Calculations on rock-salt lithium chloride (+2% biaxial strain in the (110) plane, other dimensions held) with GW (G0W0 from PBE) yield a calculated smallest direct gap of 8.957 eV. In experiments on unstrained LiCl (Fm-3m), the band gap is 9.4 eV.

Calculations on CaC2-type lanthanum dicarbide with PBE yield a lowest optical phonon at the zone centre (negative if imaginary) of 271.3 cm⁻¹.